LDA run on rhombohedral BiIn2Se in R-3m, in the In2BiTe lattice (remark: without LO-TO splitting) finished: highest Γ-point phonon frequency = 104 cm^-1
HSE06+D3(BJ) run on rhombohedral dibismuth triselenide (remark: without LO-TO splitting) finished: highest Γ-point phonon frequency = 192 cm^-1 [observed: highest zone-centre phonon = 178.2 cm⁻¹ (rhombohedral tetradymite, single crystal, 10 K, Raman scattering)]
r2SCAN run on trigonal ordered In0.5Ga0.5As0.75Sb0.25 in P3m1 (remark: without LO-TO splitting) finished: highest Γ-point phonon frequency = 250 cm^-1
PBEsol run on monoclinic Al2As3B2P in Cm (remark: without LO-TO splitting) finished: highest Γ-point phonon frequency = 658 cm^-1
vdW-DF run on cubic In2LiRh in Fm-3m (remark: without LO-TO splitting) finished: highest Γ-point phonon frequency = 270 cm^-1
r2SCAN run on rhombohedral LaNiPdZn in R3m (remark: without LO-TO splitting) finished: highest Γ-point phonon frequency = 220 cm^-1
PBEsol run on trigonal Ru3Sc2Sn in P-3m1 (remark: without LO-TO splitting) finished: highest Γ-point phonon frequency = 261 cm^-1
PBEsol run on tetragonal Ca2OTe in P4/nmm (remark: without LO-TO splitting) finished: highest Γ-point phonon frequency = 419 cm^-1
HSE06 run on Na2CdSnCl6 in R3 (remark: without LO-TO splitting) finished: highest Γ-point phonon frequency = 243 cm^-1
PET-MAD-S 1.6 (machine-learned potential) run on trigonal F6NaRbZn in P312, in the RbNaHgF6 lattice (remark: without LO-TO splitting) finished: highest Γ-point phonon frequency = 457 cm^-1
PBEsol run on cubic AgNaSe in F-43m (remark: without LO-TO splitting) finished: highest Γ-point phonon frequency = 203 cm^-1
r2SCAN run on Sc4PSe3 in Pm-3m, -2% biaxial strain in the (111) plane (remark: without LO-TO splitting) finished: highest Γ-point phonon frequency = 297 cm^-1
MACE-MPA-0 (machine-learned potential) run on Ti2Au3 in C2/m (remark: without LO-TO splitting) finished: highest Γ-point phonon frequency = 199 cm^-1
PBEsol run on VRuPt2 in P4/mmm (remark: without LO-TO splitting) finished: highest Γ-point phonon frequency = 229 cm^-1
MACE-MPA-0 (machine-learned potential) run on HfV2O in Cmmm (remark: without LO-TO splitting) finished: highest Γ-point phonon frequency = 400 cm^-1
PET-OMat-S (machine-learned potential) run on MgBi2O6 in P42/mnm, -1% biaxial strain in the (001) plane (remark: without LO-TO splitting) finished: highest Γ-point phonon frequency = 632 cm^-1
PET-OMAD-S (machine-learned potential) run on orthorhombic MoRh3Ru3W in Amm2 (remark: without LO-TO splitting) finished: highest Γ-point phonon frequency = 255 cm^-1
rVV10 run on triclinic HTeTl in P-1, ε_biax = +0.8% in the (100) plane (remark: without LO-TO splitting) finished: highest Γ-point phonon frequency = 4203 cm^-1
PBEsol run on monoclinic AlAsPTl in Cc (remark: without LO-TO splitting) finished: highest Γ-point phonon frequency = 430 cm^-1
PBE0 run on Cu2CdSiSSe3 in Cm, +0.8% uniaxial strain along [100] (remark: without LO-TO splitting) finished: highest Γ-point phonon frequency = 477 cm^-1
PET-MAD-S 1.6 (machine-learned potential) run on hexagonal AuC2SiTa4 in P-6m2 (remark: without LO-TO splitting) finished: highest Γ-point phonon frequency = 612 cm^-1
r2SCAN run on hexagonal BaO (baria) in P6_3/mmc, input structure: wurtzite (B4) (remark: without LO-TO splitting) finished: highest Γ-point phonon frequency = 252 cm^-1 [observed: BaO (Fm-3m): highest zone-centre phonon = 146 cm⁻¹ (infrared TO mode)]
r2SCAN run on Hf2V3Pt in R-3m, -1.5% uniaxial strain along [0001] (remark: without LO-TO splitting) finished: highest Γ-point phonon frequency = 338 cm^-1
PET-OMat-S (machine-learned potential) run on NaIrS2 in R3m (remark: without LO-TO splitting) finished: highest Γ-point phonon frequency = 390 cm^-1
PBEsol run on tetragonal Hf3Mn2Pd in P4/mmm (remark: without LO-TO splitting) finished: highest Γ-point phonon frequency = 246 cm^-1
r2SCAN run on monoclinic GeMg4S2Se3 in Cm (remark: without LO-TO splitting) finished: highest Γ-point phonon frequency = 264 cm^-1
PBEsol run on triclinic ordered Cs0.25Rb0.75HSe in P1, under uniaxial strain of -1% in the [100] direction (remark: without LO-TO splitting) finished: highest Γ-point phonon frequency = 2281 cm^-1
PBEsol run on cubic IrMo3 in Pm-3n, under uniaxial strain of +1% in the [111] direction (remark: without LO-TO splitting) finished: highest Γ-point phonon frequency = 283 cm^-1
PBEsol run on tetragonal GaIn2Sb3 in I-4m2 (remark: without LO-TO splitting) finished: highest Γ-point phonon frequency = 201 cm^-1
r2SCAN+D3(BJ) run on trigonal Cl6InP in P312 (remark: without LO-TO splitting) finished: highest Γ-point phonon frequency = 341 cm^-1
rVV10 run on α-Bi2SeO5 in Aem2 (remark: without LO-TO splitting) finished: highest Γ-point phonon frequency = 744 cm^-1
LDA run on B2 CuPd in Pm-3m (remark: without LO-TO splitting) finished: highest Γ-point phonon frequency = 230 cm^-1